Compound & Space group & Case & Method & Remark & Result & measured \\
\hline
CaTiGe2O6 & P-1 & no spin & r2SCAN & - & calculated smallest direct gap 2.25 eV & - \\
RaLu2O4 & Cmcm & - & PBE0 & - & calculated smallest direct gap 5.21 eV; calculated E_gap with SO coupling 5.11 eV; calculated density 9.75 g/cc; signed distance to the hull of all other phases (positive above) 83 meV per atom & - \\
Sr4Ti3O10 & I4/mmm & - & HSE06 & - & calculated smallest direct gap 3.73 eV; calculated density 5.10 g/cc; signed distance to the hull of all other phases (positive above) -1 meV per atom & - \\
Ge2TeSe & Pm & - & HSEsol & - & calculated smallest direct gap 0.57 eV; calculated E_gap with SO coupling 0.40 eV; calculated density 5.75 g/cc; signed distance to the hull of all other phases (positive above) 57 meV per atom & - \\
KLaO2 & R-3m & - & HSE06 & - & calculated smallest direct gap 5.22 eV & - \\
CuCd2AlSe4 & I-4 & - & HSE06 & - & calculated smallest direct gap 1.64 eV & - \\
Al5As3Se3 & Cm & - & HSE06 & - & calculated smallest direct gap 1.91 eV; calculated E_gap with SO coupling 1.81 eV; calculated density 3.74 g/cc; signed distance to the hull of all other phases (positive above) 24 meV per atom & - \\
pyrochlore Lu2Ge2O7 & Fd-3m & - & HSE06 & - & calculated smallest direct gap 5.49 eV; calculated E_gap with SO coupling 5.29 eV & - \\
β′-MoO3 & P21/c & - & HSE06 & - & calculated smallest direct gap 2.83 eV; calculated E_gap with SO coupling 2.82 eV & MoO3 (Pnma): optical gap 3.05 eV (direct edge, optical spectra); MoO3 (orthorhombic alpha-MoO3, Pnma): smallest direct gap 3.2 eV (nanostructure, diffuse reflectance spectroscopy) \\
Ag2MgO4 & I41/amd & - & r2SCAN+U & - & calculated smallest direct gap 1.29 eV & - \\
LiAlTe2 & I-42d & - & HSEsol & - & calculated smallest direct gap 2.96 eV; calculated density 4.11 g/cc; signed distance to the hull of all other phases (positive above) -55 meV per atom & - \\
tetradymite (Bi2Te2S) & R-3m & - & HSE06 & - & calculated smallest direct gap 0.80 eV & band gap 0.22 eV (polycrystal, from the Seebeck coefficient against temperature) \\
SrSeO3 & Pnma & - & HSE06+D3 & - & calculated smallest direct gap 5.43 eV; calculated density 4.82 g/cc; signed distance to the hull of all other phases (positive above) -131 meV per atom & - \\
GaSbO4 & Cmmm & - & HSE06 & - & calculated smallest direct gap 3.05 eV & - \\
CaC2-type BaO2 & - & - & r2SCANh & - & calculated smallest direct gap 3.50 eV; calculated E_gap with SO coupling 3.49 eV; calculated density 5.68 g/cc; signed distance to the hull of all other phases (positive above) -233 meV per atom & density 5.43 g/cm³ (tetragonal) \\
GeSi2S6 & C2/c & - & HSE06 & - & calculated smallest direct gap 2.77 eV; calculated E_gap with SO coupling 2.77 eV; calculated density 2.55 g/cc; signed distance to the hull of all other phases (positive above) 94 meV per atom & - \\
CaGdAlO4 & Aem2 & - & HSE06 & - & calculated smallest direct gap 5.09 eV; calculated E_gap with SO coupling 5.08 eV & CaGdAlO4 (I4/mmm): band gap 4.5 eV (single crystal) \\
2H-WS2 & P63/mmc & - & r2SCAN+rVV10 & - & calculated smallest direct gap 1.90 eV; calculated E_gap with SO coupling 1.08 eV & smallest direct gap 1.98 eV (300 K, A exciton transition energy, exciton binding not added), band gap 1.35 eV (2H) \\
TbCuOSe & P4/nmm & - & HSE06 & 4f levels left out & calculated smallest direct gap 2.42 eV; calculated E_gap with SO coupling 2.35 eV & - \\
CsZnP & P63/mmc & - & HSE06 & - & calculated smallest direct gap 1.41 eV & - \\
SrY2Si3O10 & P-1 & - & HSE06 & - & calculated smallest direct gap 6.98 eV & - \\
YAgCr2O8 & I-4m2 & - & HSE06 & - & calculated smallest direct gap 2.36 eV & - \\
Hf(SeO4)2 & Pnma & - & HSE06 & - & calculated smallest direct gap 5.22 eV & - \\
Lu2Te3 & Fddd & - & HSEsol & - & calculated smallest direct gap 1.01 eV; calculated E_gap with SO coupling 0.64 eV; calculated density 7.56 g/cc; signed distance to the hull of all other phases (positive above) -128 meV per atom & density 7.8 g/cm³ \\